With r2SCAN, we obtain for HgCd2O3 (Immm, #71) a net magnetization of 0.00 Bohr magnetons per atom. Calculations on Ag24SbP7Se32 (Cm) with r²SCANh yield a theoretical energy gap of 1.34 eV. With r²SCAN+rVV10, we obtain for the Pb2Sn2SbP2(0001) surface (R-3m, #166) a vacuum work function of 3.91 eV. Calculations on Ag2HgGeSe2S2 (C2) (gap: HSE06, wavelength: 589, thickness: 500) with r²SCAN with spin-orbit coupling, by independent particles and with the shift to HSE06's gap, where absorption reaches 1 per μm yield a threshold energy hν for an absorption coefficient of 1 per μm including the spin-orbit interaction of 1.17 eV. Calculations on CuRu2O6 (P321) with r2SCAN (remark: the magnetic order is undecided) yield a net magnetization of 0.12 Bohr magnetons per atom. In the lab, V3Si (A15 (beta-tungsten structure), Pm-3n) shows a work function of 4.4 eV ((001) face, previous measurement quoted). Calculations on the trivanadium silicide(110) surface (P4_2/n, #86) with r2SCAN yield a vacuum work function of 4.10 eV. With r2SCAN, we obtain for CoFeTi4S8 (P-1, #2) (remark: 43% if the elements aren't told apart) a largest {hkl} Wulff area fraction of 34 %. Calculations on isoferroplatinum (FePt3) with r2SCAN yield a modulus of rigidity of 96 GPa and a Young modulus of 254 GPa. Calculations on Be_i in Ti6CO2 (P-31m, #162) with r2SCAN yield an E_bind (single Be interstitial) of -0.75 eV, an effective volume of one added beryllium atom of 5.9 Å3 and a change in the cell's net magnetic moment due to a single beryllium interstitial of 0.00 μB. With a search for surface states (r²SCAN), we obtain for orthorhombic MgSiN2 (Pna21) (remark: may differ on a face or cut of like energy) a theoretical in-gap extent of unoccupied surface states below the bulk CBM of 1.30 eV, a theoretical extension of filled surface states into the gap from the valence band edge of 0.76 eV and a theoretical combined extension of occupied and unoccupied surface states into the gap of 2.06 eV. With r2SCAN, we obtain for Y2Co2In (Cmmm, #65) a V/N of 21.1 Å3/atom. With r2SCAN, we obtain for Ta7Al (Im-3m, #229) a net magnetization of 0.00 Bohr magnetons per atom.